Simulation summary

Task: estimate the r2SCAN meta-GGA result for orthorhombic NiGe [Pnma].
Answer: electronic density of states near the Fermi level (within about 0.4 eV) 0.286 states/eV per atom

Task: estimate the DFT (PBEsol) result for Au4PF [P-43m, #215].
Answer: lowest optical-branch frequency at the BZ center (negative for an imaginary mode) -25.17 cm^-1

Q: What does DFT (PBEsol) give for wurtzite AlAs [P63mc] (-2% biaxial strain in the (10-10) plane)?
A: The lowest optical-branch frequency at the BZ center (negative for an imaginary mode) is 60.47 cm^-1.

Q: What does PBE+D3(BJ) give for ZnSnO2 [P4mm, #99]?
A: The lowest optical-branch frequency at the BZ center (negative for an imaginary mode) is 144.5 cm^-1, the mean electronic dielectric constant ε∞ is 6.168 and the orientationally averaged refractive index in the long-wavelength limit is 2.483.

Task: estimate the DFT (PBEsol) result for CoPt [Pm-3m, #221].
Answer: volume 13 Å3/atom
In experiments on CoPt (P4/mmm), the volume is 13.34 Å³/atom (diffraction).

Q: What does DFT (PBE) give for LaYNb2O8 [C2, #5] (+6.75% shear strain between [100] and [010]) (remark: doubtful)?
A: The direction-averaged hole mass mh (harmonic mean) is 1.819 m₀.

Task: estimate the revTPSS result for beta-Nb2N [P-31m, #162] (-3.6% biaxial strain in the (0001) plane, other dimensions held) (remark: doubtful: the k-mesh, or the interpolation on it, may be too coarse).
Answer: electronic density of states near the Fermi level (within about 0.2 eV) 0.334 states/eV per atom

Q: What does MACE-MPA-0 (machine-learned potential) give for InNbO2 [R-3m]?
A: The ΔHf is -1.7 eV per atom.

Q: What does DFT (PBEsol) give for ordered Mg0.2Hg0.6Zn0.2Te [Cm, #8]?
A: The volume is 33 Å3/atom.

Task: estimate the DFT-LDA result for cristobalite-type BPO4 [I-4, #82].
Answer: computed smallest direct gap 8.228 eV

Q: What does r2SCAN meta-GGA give for TaNbO5 [Cm, #8] (-2.25% biaxial strain in the (001) plane, other dimensions held)?
A: The direction-averaged hole mass mh (harmonic mean) is 1.299 m₀ and the mean in-plane stress σ∥ (positive = tensile) is -7.353 GPa.

Q: What does DFT (PBE) give for RuNiAl2 [P4/mmm, #123]?
A: The electronic density of states near the Fermi level (within about 0.2 eV) is 0.344 states/eV per atom and the ⟨vF⟩ is 5.340 10⁵ m/s.

Task: estimate the RPBE result for La2FeTiS6 [Fm-3m] (remark: doubtful).
Answer: electronic density of states near the Fermi level (within about 0.2 eV) 0.193 states/eV per atom

Q: What does revTPSS give for Ta3CN2 [Imm2, #44] (Imm2 order with 50% unlike pairs) (remark: doubtful: it includes the strain energy of another functional's geometry)?
A: The ΔHf is -0.9 eV per atom.

Task: estimate the DFT (PBE) result for orthorhombic SrF2.
Answer: length of lattice vector a 6.377 Å, b 3.853 Å, lattice constant c 7.501 Å, density ρ 4.527 g/cm^3 and average distance from each atom to its closest neighbor 2.484 Å
Measurements on SrF2 (fluorite, Fm-3m) find a density of 4.277 g/cm³ (from X-ray cell).

Q: What does HSE06@PBE give for Ba2WO5 [Pnma, #62] (on the lattice of Sr2WO5)?
A: The computed smallest direct gap is 4.627 eV.
Experimentally, unstrained Ba2WO5 (Pnma) has a band gap of 3.9 eV (powder, UV-vis diffuse reflectance).